Simulation summary

We ran PBEsol on HfMo3C2N2 [P3m1] and found that its atomic volume is 10.5 A^3/atom.
When Ca2SrTeSe2 [No. 8] is calculated with optB88-vdW, the directionally averaged hole effective mass (harmonic mean) is 0.393 mₑ.
We ran LDA on In4NAs3 [No. 156] and found that its electronic density of states near the Fermi level (within about 0.2 eV) is 0.103 states/eV per atom.
We ran HSE06 on NiCoLa2O6 [No. 148] and found that its atomic volume is 11.3 A^3/atom.
When ordered CaTe0.2Se0.8 [No. 71] is calculated with PBEsol, the ε_s is 12.6.
We ran r²SCAN on PdNiIn [P4/nmm] (on the lattice of PdNiGe) and found that its average nearest-neighbor distance is 2.517 Å and its mean In-site bond distance (CN = 9) is 2.535 Å.
When SrAl2Zn2Ga2 [R-3m] is calculated with PBEsol, the atomic volume is 19.4 A^3/atom.
When TiAuIn2 [P4/mmm] is calculated with MACE-MPA-0 (machine-learned potential) (remark: without LO-TO splitting), the highest optical phonon frequency at Γ is 178 cm⁻¹.
When Hf3TeSe2H3I3 [No. 8] is calculated with r²SCAN+D3(BJ), the directionally averaged hole effective mass (harmonic mean) is 0.727 mₑ, the highest Γ-point phonon frequency of the simulation cell is 1070 cm⁻¹ and the mixing energy relative to HfTeHI and HfSeHI in the R3m structure is 1.950 meV per atom.
When MnMgSe2 [No. 8] is calculated with r²SCAN (remark: not the ground state), the formation energy from the elements is -1.19 eV per atom.
We ran optB88-vdW on NbPt2 [P6/mmm] (at 12 GPa) and found that its lowest Γ-point phonon frequency excluding acoustic modes (imaginary reported as negative) is 39.84 cm⁻¹.
We ran PET-OMat-S (machine-learned potential) on TaZr2HfN4 [No. 156] and found that its formation energy from the elements is -1.60 eV per atom.
We ran BEEF-vdW on Cd4MnSe2Te3 [Imm2] (remark: not the ground state) and found that its formation energy from the elements is -0.46 eV per atom.
When SrCuGe [P63/mmc] (-0.8% biaxial strain in the (11-20) plane) is calculated with LDA, the electronic density of states near the Fermi level (within about 0.2 eV) is 0.816 states/eV per atom, the energy difference ΔE with respect to the unstrained lattice is 0.855 meV per atom and the direction-averaged in-plane stress σ_ip (positive for tension) is -0.642 GPa.
When In2ZnTi2Zr [No. 139] is calculated with r²SCAN+SOC, the electronic density of states near the Fermi level (within about 0.4 eV) is 0.803 states/eV per atom.
When ZnAgAuPt [No. 99] is calculated with PBEsol, the computed VBM–CBM gap is 0.00 eV.
We ran HSE06+D3(BJ) on VNb3O10 [No. 6] and found that its average electron effective mass is 1.73 mₑ.
When nickel monogermanide [No. 198] is calculated with MS-PBEl (remark: doubtful: the average over energy may be far from the value at the Fermi level itself, and can even change the other way), the electronic density of states near the Fermi level (within about 0.2 eV) is 0.397 states/eV per atom.
When ordered In0.8Ga0.2P0.6Sb0.4 [No. 160] is calculated with SOGGA, the formation energy from the elements is -0.04 eV per atom.
We ran rSCAN on zirconium monotelluride [No. 187] ((10-10)-plane biaxial strain: +2.4%, cell clamped out of plane) and found that its computed VBM–CBM gap is 0.00 eV.
We ran r²SCAN on LiNbO3-type ZnPbO3 [R3c] and found that its a-axis length is 5.429 Å, its length of lattice vector c is 14.35 Å, its ρ is 8.716 g/cc, its average nearest-neighbor distance is 2.045 Å and its average bond length from Zn to its 6 closest atoms is 2.143 Å. Experimentally, it has a = 5.416, c = 14.332 Å (powder, synchrotron X-ray diffraction).
We ran WC on antiperovskite SnLa3N and found that its electronic density of states near the Fermi level (within about 0.4 eV) is 0.652 states/eV per atom.
When osmium tetraoxide [No. 121] (at 6 gigapascals) is calculated with optB88-vdW, the computed lowest direct bandgap is 2.786 eV.
We ran r²SCAN+SOC on TaTiGe2 [No. 47] and found that its formation energy from the elements is -0.28 eV per atom.
We ran r²SCAN on barium metatitanate [No. 11] and found that its lowest Γ-point phonon frequency excluding acoustic modes (imaginary reported as negative) is 53.96 cm⁻¹.
When K2LiAlH6 [Fm-3m] (-0.8% biaxial strain in the (001) plane) is calculated with r²SCAN, the lowest Γ-point phonon frequency excluding acoustic modes (imaginary reported as negative) is 154.5 cm⁻¹, the average high-frequency dielectric constant is 3.271, the direction-averaged n(0) is 1.809 and the birefringence (n_e − n_o) is 0.007.
When ordered Mg0.5Zn0.5Se [No. 160] is calculated with r²SCAN, the directionally averaged hole effective mass (harmonic mean) is 0.378 mₑ.
When AlMn3Cr2 [No. 123] ((001)-plane biaxial strain: +3%) is calculated with revTPSS, the atomic volume is 11.5 A^3/atom.
We ran HSE06 on CdK2GeCl6 [No. 146] and found that its computed VBM–CBM gap is 3.13 eV.
We ran r²SCAN on SrAuIn2Ge [I4mm] (-0.5% uniaxial strain along [110]) (remark: without LO-TO splitting) and found that its highest optical phonon frequency at Γ is 199 cm⁻¹.
We ran BEEF-vdW on MnPt [No. 221] (remark: not the ground state) and found that its computed VBM–CBM gap is 0.00 eV. In the lab, MnPt (P4/mmm) shows a band gap of 0 eV (metallic, no gap).
When ZrTi2O [Cmmm] is calculated with r²SCAN+rVV10+SOC, the electronic density of states near the Fermi level (within about 0.2 eV) is 0.559 states/eV per atom and the mean magnitude of the group velocity on the Fermi surface is 3.172 10⁵ m/s.